Calculated properties

hexagonal LaSH (P$\bar{6}$m2), on the lattice of YSH | HSE06 hybrid DFT | computed smallest direct gap: 3.009 eV
trigonal V$_{2}$MoO$_{6}$ (P$\bar{3}$1m), +2.4% biaxial strain in the (0001) plane | r2SCAN meta-GGA | net magnetic moment: 0.44 μB per atom
rhombohedral titanium nitride bromide (TiNBr) (R$\bar{3}$m), -0.75% biaxial strain in the (0001) plane | r2SCAN+D3(BJ) | volume: 15.9 Å³ per atom [observed: unstrained TiNBr (Pmmn): volume 18.26 Å³/atom (diffraction)]
hexagonal RbPbBi (P6$_{3}$mc), on the lattice of RbSnBi | N12 | elastic constant C44: 11.05 GPa | Poisson's ratio (Hill average): 0.284 | longitudinal speed of sound in a polycrystal: 2.208 km/s | transverse speed of sound in a polycrystal: 1.213 km/s | elastic Debye temperature: 116.4 K
YCr3Ni2 (P6/mmm) | PET-OMat-S (machine-learned potential) | formation energy: 0.07 eV per atom
stannite CZGeS | N12 | onset of strong absorption (10 per μm): 1.884 eV | reflectance at 589 nm: 26.32 % | refractive index at 589 nm: 2.967 | extinction coefficient at 589 nm: 0.609 | refractive index at 193 nm: 2.473 | extinction coefficient at 193 nm: 1.649 [observed: Cu2ZnGeS4 (I-4): refractive index 2.65 (at 886 nm, variable-angle spectroscopic ellipsometry)]
cubic CuVO$_{3}$ (Im$\bar{3}$), +1.6% biaxial strain in the (111) plane, other dimensions held | r2SCAN-L | density of states within about 0.4 eV of the Fermi level: 0.590 states/eV per atom
triclinic C$_{46}$H$_{54}$Si$_{2}$ (P$\bar{1}$) | vdW-DF-C09 (remark: doubtful: the cell isn't fully relaxed) | volume: 9.0 Å³ per atom [observed: volume 9.48 Å³/atom (123 K, diffraction)]